First-principles data

CoCd₂Ga₂ (I4₁/amd, No. 141)
functional: PBE
average volume per atom: 19 Å³/atom

CaBaHfZrO₆ (Pm, No. 6)
functional: SevenNet-0+D3(BJ) (machine-learned potential)
average volume per atom: 14 Å³/atom

HfSn2S5Se, sheet, -1.2% biaxial strain in its plane
functional: PBEsol
VBM depth below vacuum: 6.0 eV

BaSrZr₂O₆ (Pmm2, No. 25)
functional: SevenNet-0 (machine-learned potential)
remark: without LO-TO splitting
highest phonon wavenumber at q = 0 (without LO–TO splitting): 734 1/cm

CdCl2 (R-3m)
functional: LDA
average volume per atom: 23 Å³/atom
observed: volume 24.94 Å³/atom (diffraction)

LuNbSe₄, 2D form, uniaxially strained in-plane by +0.75%, normal to a shortest lattice vector
functional: PBEsol
average DOS within approximately ±0.2 eV of the Fermi level: 0.151 states/eV per atom
strain energy per atom: 0.445 meV atom⁻¹
uniaxial stress (tension positive): 0.432 N/m

RuPt2Ni3Si6 (P4mm)
functional: SevenNet-l3i5 (machine-learned potential)
remark: doubtful: it relaxed to a cell whose proportions differ from the given one's by over 8%
E_f: -0.5 eV atom⁻¹

WO₂Cl₂ (Pmc2₁, No. 26), uniaxially strained by -1% along [100]
functional: r²SCAN+rVV10
remark: doubtful
harmonic mean of the directional hole effective masses: 1.685 m_0

SnSb₂Te₄, 2D form, strained +1.5% along both in-plane axes
functional: PBE
strain energy per atom: 3.168 meV atom⁻¹
mean in-plane stress (σ_xx + σ_yy)/2 (negative in compression): 1.388 N/m

β-SiC
functional: GW (G₀W₀@LDA)
calculated smallest direct gap: 5.716 eV
observed: smallest direct gap 6.0 eV (cubic, 300 K)

VPd₃Ni₂SiGe₂ (Pm, No. 6), (001) plane strained biaxially by -2.4%
functional: PBEsol
lattice parameter along the a axis: 5.997 Å
b-axis lattice constant: 3.485 Å
c: 6.430 Å
density: 9.142 g/cm^3
average nearest-neighbor distance: 2.371 Å
shortest center-to-vertex distance in the Pd coordination polyhedron: 2.447 Å

InGaAsSb (Pmm2, No. 25), (100) plane strained biaxially by -0.8%
functional: PET-OMat-S (machine-learned potential)
average volume per atom: 30 Å³/atom

RbNaH₂O₂ (Pm, No. 6), (001) plane strained biaxially by +2%
functional: PBE
strain energy per atom: 1.569 meV atom⁻¹
mean in-plane stress σ_∥ (positive = tensile): 0.702 GPa

Ba₂RuTaO₆ (Fm3̄m, No. 225)
functional: r2SCAN
average DOS within approximately ±0.2 eV of the Fermi level: 0.337 states/eV per atom
degree of spin polarisation around E_F: -99.99 %
maximum local spin moment: 0.639 μB

ZrPtGe (F-43m), at 2 GPa
functional: PBE
calculated electronic band gap: 1.2 eV

ScBiSe₂Te (R3m, No. 160)
functional: r²SCAN+rVV10
remark: without LO-TO splitting
highest phonon wavenumber at q = 0 (without LO–TO splitting): 253 1/cm

zinc-blende SiGe (F-43m), +0.8% biaxial strain in the (001) plane
functional: HSE06@PBE
calculated smallest direct gap: 2.310 eV

VMoN₂ (P3̄m1, No. 164)
functional: PBEsol
average DOS within approximately ±0.2 eV of the Fermi level: 0.465 states/eV per atom
⟨v_F⟩: 5.011 10⁵ m/s

MgZn₃Se₄ (Cm, No. 8)
functional: MACE-MPA-0 (machine-learned potential)
remark: without LO-TO splitting
highest phonon wavenumber at q = 0 (without LO–TO splitting): 278 1/cm

luzonite-type InGa₃N₄
functional: PET-OMat-S (machine-learned potential)
lowest optical-branch frequency at the BZ center (negative for an imaginary mode): 147.2 1/cm

Li7NbO6 (R3), +2% biaxial strain in the (0001) plane
functional: vdW-DF-cx
harmonic mean of the directional hole effective masses: 1.242 m_0

MgGeP₂ (I4̄2d, No. 122)
functional: HSE06@PBE
calculated smallest direct gap: 2.151 eV
observed: MgGeP2 (sphalerite, F-43m): band gap 2.0 eV

MgSiAs2 (R-3m)
functional: MACE-MPA-0 (machine-learned potential)
remark: without LO-TO splitting
highest phonon wavenumber at q = 0 (without LO–TO splitting): 280 1/cm

L10 AuAg (P4/mmm), -3% uniaxial strain along [100]
functional: PBE+D3(BJ)
remark: without LO-TO splitting
highest phonon wavenumber at q = 0 (without LO–TO splitting): 171 1/cm

Hf₅TaN₆ (P2/m, No. 10)
functional: PBEsol
average DOS within approximately ±0.4 eV of the Fermi level: 0.303 states/eV per atom

Pb2OS (P-4m2), on the lattice of Sn2OS
functional: rev-vdW-DF2
average nearest-neighbor distance: 2.565 Å
mean distance between the lead site and the 4 closest atoms: 2.565 Å

PdNi (Imma, No. 74)
functional: PBE
remark: doubtful: it includes the strain energy of another functional's geometry
total energy with respect to the R3̄m-ordered phase: -9.904 meV atom⁻¹

Mg2GeZnO4 (P4mm)
functional: SevenNet-l3i5 (machine-learned potential)
average volume per atom: 12 Å³/atom

GeSi₇ (R3m, No. 160), (0001) plane strained biaxially by +1%
functional: LDA
electron effective mass: 0.27 m_0

Li13Ge5 (P-3m1)
functional: PBE
average DOS within approximately ±0.4 eV of the Fermi level: 0.163 states/eV per atom

Zr₂AgCuSi₄ (P4̄m2, No. 115)
functional: PBEsol
E_f: -0.5 eV atom⁻¹

PdFe (Pm3̄m, No. 221)
functional: LDA
density: 10.33 g/cm^3
average nearest-neighbor distance: 2.568 Å
lattice parameter along the a axis: 2.966 Å
mean distance between the palladium site and the 8 closest atoms: 2.568 Å